Calculated properties

SbTeCl [P3m1], neutral Cl vacancy, 27-atom cell
functional: r2SCAN+D4
remark: doubtful
net spin moment of the cell: 0.500 μB
largest spin moment on one atom: 0.058 μB

rhombohedral ZrNbFe$_3$Co [R3m, rhombohedral]
functional: DFT (r2SCAN)
remark: not the ground state; doubtful: it includes the strain energy of another functional's geometry
energy of mixing from ZrNbCo4 and ZrNbFe4 in the F-43m structure: 32.03 meV/atom

monoclinic LaThPt$_4$Si$_4$ [C2/m, monoclinic], Al-for-Si substitution (AlSi) (site 2 of 2), substitution level 1/12
functional: DFT (r2SCAN)
remark: doubtful: the cells may differ in a second way, such as a distortion that only some of them made, so their differences needn't come from the stated change
substitution energy: -0.17 eV

orthorhombic Ti$_3$NbGe$_8$ [C222, orthorhombic], Zr-for-Ti substitution (ZrTi) (site 2 of 2), substitution level 1/6
functional: r2SCAN+SOC
density of states within about 0.4 eV of the Fermi level: 0.307 states/eV per atom

Hf4GeSi [I422], (100) surface, 9.8 Å film
functional: v2-sregTM
density of states within about 0.2 eV of the Fermi level: 0.696 states/eV per atom

monoclinic Ba$_3$ZnHgP$_4$ [Cm, monoclinic]
functional: AM05
formation energy: -0.79 eV/atom

trigonal HfZrN [P3m1, trigonal]
functional: mBEEF
remark: doubtful: it includes the strain energy of another functional's geometry
formation energy: -1.29 eV/atom

tetragonal Mn$_4$Co$_3$Ni [I4/mmm, tetragonal]
functional: DFT (r2SCAN)
lattice constant a: 4.046 Å
lattice constant c: 11.45 Å
density: 8.069 g/cm³
mean distance to the nearest neighbour: 2.473 Å
shortest distance between two atoms: 2.467 Å

ZrTi4 [I4/m], (110) surface, 13.9 Å film
functional: MS-B86bl
work function: 3.32 eV

monoclinic ordered W$_{0.5}$Mo$_{0.5}$SSe [C2/m, monoclinic], 2D form, 3 monolayers
functional: r2SCAN+D3(BJ)
remark: doubtful
ionization potential: 4.74 eV

monoclinic Zn$_3$Ta$_2$O$_8$ [C2/c, monoclinic]
functional: DFT (r2SCAN)
lattice constant a: 8.865 Å
lattice constant b: 8.411 Å
lattice constant c: 9.505 Å
β of the conventional cell: 116.1 °
measured: a = 9.499, b = 8.411, c = 8.881 Å (single crystal, single-crystal X-ray diffraction, on the paper's own axes)

Mg2Th [Fd-3m], neutral Mg-on-Th antisite, 24-atom cell
functional: DFT-PBEsol
density of states within about 0.4 eV of the Fermi level: 0.939 states/eV per atom

FeRh2Ge, (100) film, about 8 Å thick (on the ordered crystal's own axes), with Co for the outermost Fe
functional: hybrid DFT (HSE06)
theoretical band gap: 0.00 eV

monoclinic NbSnPt$_2$S$_8$ [C2/m, monoclinic], neutral antisite Pt on the S sublattice (PtS) (site 2 of 4), periodic cell with 24 atoms
functional: HSE12s
remark: doubtful: the average over energy may be far from the value at the Fermi level itself, and can even change the other way
density of states within about 0.4 eV of the Fermi level: 0.151 states/eV per atom

hexagonal CaAl$_2$Si$_2$ [P6$_3$/mmc, hexagonal], neutral vacancy on the Ca sublattice (VCa), supercell size: 30 atoms, reference: pure elements
functional: DFT (LDA)
remark: doubtful: it includes the strain energy of another functional's geometry
formation energy: 3.25 eV

tetragonal BaMgAg [I4/mmm, tetragonal], (100) face, slab thickness = 4.7 Å
functional: DFT (r2SCAN)
density of states within about 0.2 eV of the Fermi level: 0.709 states/eV per atom

tetragonal BaLaRu$_2$Ge$_2$ [P4mm, tetragonal]
functional: DFT (r2SCAN)
lattice constant a: 4.350 Å
lattice constant c: 7.886 Å

Ti5Si [Cmmm]
functional: DFT (LDA)
density of states within about 0.2 eV of the Fermi level: 1.252 states/eV per atom

tetragonal TaPd [P4/mmm, tetragonal], (110) face, slab thickness = 3.9 Å
functional: AM05
remark: doubtful: it includes the strain energy of another functional's geometry
surface energy: 2.63 J/m2

tetragonal MgTiZn$_6$ [P4/mmm, tetragonal], Cd-for-Mg substitution (CdMg), substitution level 1/4
functional: vdW-DF2
density of states within about 0.4 eV of the Fermi level: 0.519 states/eV per atom

orthorhombic ordered Cd$_{0.25}$Zn$_{0.75}$S$_{0.25}$Te$_{0.75}$ [Pmm2, orthorhombic]
functional: MS-B86bl
theoretical widest gap near the Fermi level: 0.809 eV
theoretical gap between filled and empty levels: 0.809 eV

trigonal TlCoBiCl$_6$ [P312, trigonal]
functional: DFT-PBEsol
largest spin moment on one atom: 2.480 μB

Hf2Nb2Zn [I4/mmm], (110) surface, 9.4 Å film
functional: DFT (r2SCAN)
work function: 4.50 eV

cubic SrYIr$_4$ [F$\bar{4}$3m, cubic], Sc-for-Y substitution (ScY), substitution level 1/4
functional: DFT (r2SCAN)
lattice constant a: 7.593 Å
mean distance from the doped site to its 16 nearest neighbours: 3.139 Å
change in volume per atom: -0.781 %